lanthanum yttrium oxide (LaYO3) (R-3, No. 148) was studied in LAK, where its volume equals 16.5 Å³/atom.
Pb3S2Br2 (C2/m, No. 12) was studied in r²SCAN, where its volume equals 33.2 Å³/atom.
Within r²SCANh, Al2InNP2 (Imm2, No. 44) is found to have a volume of 18.2 Å³/atom.
Within HSE, PbCdO3 (R-3, No. 148) is found to have a volume of 13.9 Å³/atom.
Within r²SCAN+rVV10, RhGe4 (P3121, No. 152) is found to have a volume of 17.3 Å³/atom.
Sn2GaNiO6 (R3, No. 146) was studied in r²SCAN, where its volume equals 11.4 Å³/atom.
Within r²SCAN, Pb2Si7C (Cm) is found to have a volume of 21.5 Å³/atom.
Within r²SCAN, NiIr2 (Pnma, No. 62) is found to have a volume of 13.1 Å³/atom.
Hf4LuYC3N3 (P2/m, No. 10) was studied in GGA-PBEsol, where its volume equals 12.5 Å³/atom.
PbCuNb6 (Pm-3, No. 200) was studied in rVV10, where its volume equals 18.5 Å³/atom.
As measured, K4OBr2 (I4/mmm) has a volume of 31.25 Å³/atom (diffraction). anti-K2NiF4-type K4OBr2 was studied in MACE-MPA-0 (machine-learned potential), where its volume equals 32.2 Å³/atom.
NbTaZrN (P4mm, No. 99) was studied in r²SCAN, where its volume equals 15.4 Å³/atom.
Within r²SCAN, Mg3Ca5C16 (Fmmm, No. 69) is found to have a volume of 15.7 Å³/atom.
TaTi2Zr3N6 (C2/m, No. 12) was studied in r²SCAN, where its volume equals 10.9 Å³/atom.
Within PET-OMat-S (machine-learned potential), Pd2CuPt3Rh3Ti3 (P-1, No. 2) is found to have a volume of 14.6 Å³/atom.
In4SiCS2 (I-42m, No. 121) was studied in MS1, where its volume equals 24.1 Å³/atom.